Simulation summary

formula & space group & system & functional & remark & result & experiment \\
\hline
ordered W$_{0.375}$Mo$_{0.625}$N & P-3m1, #164 & - & DFT (PBEsol) & - & cell volume per atom 9.9 A^3/atom & - \\
Li2TaNbO6 & R-3 & - & GLLB-SC & - & electron band mass 0.83 m_0 & - \\
F$_{2}$LiMn$_{2}$N$_{2}$ & Cm, #8 & (001) biaxial strain, ε = +1% & PBE+U & not the ground state & maximum local spin moment 4.097 μ_B & - \\
EuCd & R-3m & - & DFT (PBEsol) & - & magnetization M 3.77 μ_B/atom & - \\
Bi$_{3}$K$_{5}$Sr$_{2}$ & I4/mmm, #139 & - & DFT (PBE) & doubtful: the gap is so narrow that the bands may be crossed or inverted & theoretical VBM–CBM gap 0.03 eV & - \\
CaH$_{6}$LiTi & F-43m, #216 & - & DFT (PBE) & - & cell volume per atom 11.6 A^3/atom & - \\
Al$_{4}$MoNb & P2, #3 & - & DFT (PBEsol) & - & density of electronic states g(E) within roughly 0.4 eV on either side of the Fermi level 0.766 states/eV per atom & - \\
antifluorite Li$_{2}$Se & - & - & PET-MAD-S 1.6 (machine-learned potential) & - & lowest optical-branch frequency at the BZ center (negative for an imaginary mode) 279.6 cm-1 & - \\
gamma-N$_{4}$Si$_{3}$ & Fd-3m, #227 & (001) biaxial strain, ε = -1% & HSE06@PBE & - & theoretical direct gap E$_{g}$,dir 4.627 eV & unstrained N4Si3 (Fd-3m): band gap 5.05 eV \\
rock-salt BaSe & Fm-3m & at 1.5 GPa & LAK & - & cell volume per atom 36.9 A^3/atom & BaSe (Fm-3m) at ambient pressure: volume 35.94 Å³/atom (diffraction) \\
Se$_{2}$SnZn & R-3m, #166 & - & rev-vdW-DF2 & - & cell volume per atom 27.5 A^3/atom & - \\
AlAs$_{2}$In$_{2}$Sb & Imm2, #44 & - & DFT (PBEsol) & - & a 4.304 Å; lattice parameter b 4.335 Å; unit cell dimension c 18.29 Å; mass per unit volume 5.140 g/cc; ⟨d$_{NN}$⟩ 2.600 Å; min. Sb–1NN distance 2.651 Å & - \\
GaLaO$_{4}$Sr & I4mm, #107 & +1.5% biaxial strain in (110), no Poisson relaxation & WC & doubtful & hole effective mass m$_{h}$* harmonically averaged over directions 2.422 m_0 & - \\
2H-SnS2 & P-3m1 & -2.4% biaxial strain in the (0001) plane & HSE06 hybrid DFT & - & theoretical VBM–CBM gap 2.08 eV & unstrained SnS2 (CdI2 type, P-3m1): band gap 2.21 eV (single crystal, 300 K, indirect, allowed transitions, optical absorption) \\
ordered Hf$_{0.5}$Zr$_{0.5}$Se$_{0.75}$S$_{1.25}$ & - & two-dimensional (2D) nanosheet, under an in-plane biaxial strain of +3% & DFT (PBE) & - & ⟨d$_{NN}$⟩ 2.610 Å; thickness d from the bottommost to the topmost atom 3.163 Å; min. Hf–1NN distance 2.569 Å; d$_{max}$ from Hf to its first coordination shell 2.719 Å & - \\
Ge$_{4}$LaLiZn$_{4}$ & P4mm, #99 & - & DFT (PBE) & doubtful: it includes the strain energy of another functional's geometry & formation energy -0.25 eV per atom & - \\
N$_{2}$TiW & P-6m2, #187 & pressure: 7.5 GPa & DFT (PBEsol) & - & cell volume per atom 9.4 A^3/atom & - \\
HfSnTe4 & I-4 & +2.4% biaxial strain in the (001) plane & PBE0@PBE & - & theoretical direct gap E$_{g}$,dir 1.945 eV & - \\
FeIr3Sn4 & R3 & - & r2SCAN meta-GGA & not the ground state & magnetization M 0.22 μ_B/atom & - \\
L10 IrV & - & - & DFT (PBE) & - & cell volume per atom 13.9 A^3/atom & volume 14.00 Å³/atom (diffraction) \\
Ag$_{2}$CuSn & Pm, #6 & [010] axis strained by +3.6%, remaining dimensions unchanged & DFT (PBE) & - & theoretical VBM–CBM gap 0.00 eV & - \\
SrCaFe2O6 & P4/mmm & - & PBEsol+U & - & density of electronic states g(E) within roughly 0.2 eV on either side of the Fermi level 0.201 states/eV per atom; spin polarization near the Fermi level 28.83 %; maximum local spin moment 3.731 μ_B & - \\
ordered In$_{0.5}$Ga$_{0.5}$P$_{0.5}$As$_{0.5}$ & R3m, #160 & (0001) biaxial strain, ε = -1% & DFT (PBE) & - & lattice strain perpendicular to the (0001) planes 0.492 % & - \\
Hf2ZrTiO8 & P-42m & +2.4% biaxial strain in the (001) plane & PW91 & - & total energy per atom referenced to zero strain 15.25 meV/atom; mean in-plane stress σ$_{∥}$ (positive = tensile) 8.927 GPa & - \\